Calculated properties

| crystal | symmetry | case | method | remark | result | experimental value |
|---|---|---|---|---|---|---|
| WRuAgAl | F-43m | fixed TaRuAgAl cell | DFT (PBE) | - | mean Fermi velocity 2.851 10⁵ m/s | - |
| Ga2PAs | Cm | - | DFT-LDA | - | calculated band gap 1.1 eV | GaP0.5As0.5 (alloy, F-43m): band gap 2.05 eV |
| In3GaP4 | P-43m | - | PBE+D4 | - | calculated band gap 0.8 eV | In0.75Ga0.25P (P63mc): band gap 1.6 eV (nanostructure, 10 K, photoluminescence assigned to band-to-band emission) |
| Ta2NbTe6 | Cm | +1.5% biaxial strain in the (100) plane | rev-vdW-DF2 | - | calculated band gap 0.0 eV | - |
| Mg2SiGeO6 | Cm | - | vdW-DF-cx | doubtful: it includes the strain energy of another functional's geometry | energy of formation -2.4 eV per atom | - |
| Ba2ZrTiO6 | P4/mmm | at 4 GPa | PET-OMat-S+D3(BJ) (machine-learned potential) | - | volume 14 Å³ per atom | - |
| Sr2HfRuO6 | I4/m | +2% biaxial strain parallel to (100), zero out-of-plane strain | RPBE | - | density of states within about 0.2 eV of the Fermi level 0.304 states/eV per atom; spin polarisation near the Fermi level -99.54 %; largest spin moment on one atom 1.381 μB; energy relative to the unstrained cell 11.60 meV/atom; mean in-plane stress, positive in tension 6.521 GPa | - |
| Ca2VN3 | C2/c | +2.25% biaxial strain parallel to (001), zero out-of-plane strain | HSE06 hybrid DFT | - | calculated band gap 2.7 eV | - |
| W3Nb3Al2C4 | P3m1 | - | MS2 | - | calculated band gap 0.0 eV | - |
| Ga3AlN4 | P3m1 | -2.25% axial strain in the [0001] direction | GW (G₀W₀@PBE) | - | calculated band gap 3.4 eV | Al0.25Ga0.75N (alloy, amorphous): optical gap 4.1 eV (film, from transmission cutoff near 300 nm, UV-visible transmission) |
| Mn2CoNi | P4/mmm | - | DFT (PBEsol) | - | lattice constant a 2.856 Å; lattice constant c 5.652 Å; density 8.196 g/cm³; mean distance to the nearest neighbour 2.458 Å; shortest distance from Ni to its first shell of neighbours 2.478 Å; longest distance from Ni to its first shell of neighbours 2.478 Å | - |
| GaAlP2 | P3m1 | - | DFT (PBEsol) | - | elastic constant C33 181.2 GPa; elastic constant C44 38.68 GPa; Poisson's ratio (Hill average) 0.264; Vickers hardness (empirical estimate) 7.229 GPa; longitudinal speed of sound in a polycrystal 6.787 km/s; transverse speed of sound in a polycrystal 3.841 km/s | - |
| MnCoNi6 | Pmm2 | -1% uniaxial strain along [010] | MACE-MPA-0 (machine-learned potential) | - | energy relative to the unstrained cell 0.890 meV/atom; uniaxial stress, positive in tension -2.612 GPa | - |
| InGaAl2N4 | P-42m | - | PET-OMAD-S+D3(BJ) (machine-learned potential) | - | energy of formation -0.9 eV per atom | - |
| antiperovskite Rb3AuO | Pm-3m | - | PW91 | - | Poisson's ratio (Hill average) 0.249; longitudinal speed of sound in a polycrystal 2.538 km/s; transverse speed of sound in a polycrystal 1.467 km/s; elastic Debye temperature 148.0 K | - |
| ZnSiO3 | Imm2 | +1% biaxial strain in the (010) plane | DFT (PBEsol) | - | hole mass (harmonic mean over directions) 0.958 m_e; energy relative to the unstrained cell 2.627 meV/atom; mean in-plane stress, positive in tension 5.095 GPa | - |